* Br6 Cs3 Tl1 (No. 14): r2SCAN+rVV10 atomic volume 41 A^3/atom
* Ca5 O1 Sb3 (No. 140): r2SCAN+rVV10 atomic volume 27 A^3/atom
* Br8 Co2 Cs1 Sb1 (No. 148): r2SCAN+U+rVV10 atomic volume 32 A^3/atom
* Ba4 F17 Y3 (No. 1): r²SCAN atomic volume 15 A^3/atom
* F6 Fe1 Tl2 Zn1 (No. 71): r2SCAN+U atomic volume 14 A^3/atom
* C2 In1 N1 Nb4 (No. 187): r²SCAN atomic volume 14 A^3/atom
* S4 Ta2 Tl1 (No. 44): r²SCAN atomic volume 23 A^3/atom
* Rh4 Ti3 Zn1 (No. 123): r²SCAN atomic volume 14 A^3/atom
* Rh7 Sn3 (No. 12): r²SCAN atomic volume 15 A^3/atom
* Ag1 Ba1 La1 Te3 (No. 11): r2SCAN+rVV10 atomic volume 36 A^3/atom
* Mo3 Ta2 Ti3 (No. 71): r²SCAN atomic volume 16 A^3/atom
* In1 Pd4 Sc2 Sn1 (No. 166): r²SCAN atomic volume 17 A^3/atom
* C5H4O3 (No. 14): r2SCAN+rVV10 atomic volume 9 A^3/atom; vs measured: volume = 10.32 Å³/atom (293 K, diffraction)
* Au1 Ca1 Sc1 Se3 (No. 11): r²SCAN atomic volume 23 A^3/atom
* Ac2 F1 N1 O1 (No. 156): r²SCAN atomic volume 19 A^3/atom
* Ir2 Sc1 Ti1 (No. 123): r²SCAN atomic volume 16 A^3/atom
* Ag2 Mn1 O6 Tl2 (No. 12): r²SCAN atomic volume 15 A^3/atom
* Au3 Bi1 Mg4 (No. 166): r²SCAN atomic volume 20 A^3/atom
* Co5 Mg1 O28 P8 (No. 1): r2SCAN+U atomic volume 12 A^3/atom
* BaNiZn3 (Pm-3m): r²SCAN atomic volume 21 A^3/atom
* Al1 Au1 Ca1 Sr1 (No. 38): r²SCAN atomic volume 29 A^3/atom
* Ag1 Al1 Pd2 (No. 123): r²SCAN atomic volume 15 A^3/atom
* Mn4Ni15Al (P4/mmm): r²SCAN atomic volume 11 A^3/atom
* ordered Hf0.5Zr0.5Nb2 (No. 216): r²SCAN atomic volume 20 A^3/atom